compound	symmetry	case	method	remark	result	experiment
RbScCdBr6	P312	-	r²SCAN	-	enthalpy of formation -1.80 eV per atom	-
Rb2LiTlI4	P2/m	-	r2SCAN+rVV10+SOC	-	volume 41.5 Å³ per atom	-
BaBe2As2	I4/mmm	-	mBEEF	-	CBM effective mass 0.50 m₀	-
wurtzite BP	P63mc	+3% uniaxial strain along [11-20]	r2SCANh	-	calculated min. direct gap 3.129 eV	BP (F-43m): smallest direct gap = 4.25 eV (film, photo- and electroreflectance)
Ba2Sr4Se3Te3	C2/m	-	r²SCAN	-	ρ_calc 4.756 g/cm^3; mean nearest-neighbour distance 3.223 Å; unit-cell parameter a 8.102 Å; lattice parameter b 14.02 Å; cell length c 8.128 Å; interaxial angle β in the conventional cell 109.7 degrees	-
HfZrMoRh	P4mm	-	vdW-DF3-opt1	-	electronic density of states near the Fermi level (within about 0.2 eV) 0.847 states/eV per atom; average electron speed at the Fermi level 3.320 10⁵ m/s	-
Ti2Zn	P6_3/mmc	-	PBEsol	-	second-order elastic constant C33 220.6 GPa; second-order elastic constant C44 56.45 GPa; Drude ħω_p (rms average over x, y and z) 3.544 eV; ab-plane unscreened plasma frequency 2.955 eV; Drude plasma energy ħω_p along the c axis 4.496 eV; direction-averaged ρλ 8.836 10⁻¹⁶ Ω m²	-
ScIr2Pb	Fm-3m	-	SevenNet-l3i5 (machine-learned potential)	-	enthalpy of formation -0.33 eV per atom	-
Zn3STe2	C222	-	r²SCAN	-	enthalpy of formation -0.48 eV per atom	-
TiSnS4	I-4	on the lattice of HfSnS4	B1WC	-	calculated band-gap energy 1.98 eV	-
In2Ga2AlAs5	I-4m2	-1.6% biaxial strain in the (001) plane	PBEsol	-	volume 24.4 Å³ per atom	-
RuCu4	R-3m	-	PBEsol+DMFT	-	maximum PM-phase persistent d-shell moment 0.297 μB; maximum instantaneous local moment of a d shell 1.552 μB; mass enhancement factor 1.223	-
TaCuSn	P63/mmc	-	LDA	-	volume 16.2 Å³ per atom	-
ZrTi2Pd3Si3	P3m1	-	PBEsol	-	lowest optical-branch frequency at the BZ center (negative for an imaginary mode) 83.72 cm-1	-
Zr2P2O	C2/m	ε_biax = -1% in the (100) plane	PET-MAD-S 1.6 (machine-learned potential)	without LO-TO splitting	highest Γ-point phonon frequency 589 cm-1	-
FeCo5Te6	R-3	-	HSE06	-	volume 17.3 Å³ per atom	-
CaZn2Al	R-3m	-	PET-OMAD-S (machine-learned potential)	-	volume 20.2 Å³ per atom	-
Bi2LuO4F	C2/m	-	BEEF-vdW	-	harmonic average of the effective mass of holes over crystal directions 1.161 m₀	-
In2GaAsP2	Imm2	-	r²SCAN	-	ρ_calc 4.894 g/cm^3; mean nearest-neighbour distance 2.445 Å; unit-cell parameter a 4.115 Å; lattice parameter b 12.31 Å; cell length c 5.841 Å; average distance from the P site to its 4 nearest neighbors 2.506 Å	-
V2AlC (vanadium aluminum carbide)	R-3m	-	HSE06	-	enthalpy of formation -0.54 eV per atom	V2AlC (P63/mmc): formation enthalpy = -188.3 kJ/mol, or -0.4879 eV/atom (298 K, from measured equilibrium temperature)
ordered K0.5Na0.5MgP	P4mm	-	HSE06	-	calculated band-gap energy 2.23 eV	-
SrSb2HfO6	R3	-	r²SCAN	-	CBM effective mass 0.79 m₀	-
Pt5Ga	Cmmm	-	PET-OMAD-S (machine-learned potential)	without LO-TO splitting	highest Γ-point phonon frequency 192 cm-1	-
ordered AgAlSe1.5Te0.5	C2	-	r²SCAN	-	calculated band-gap energy 1.69 eV	-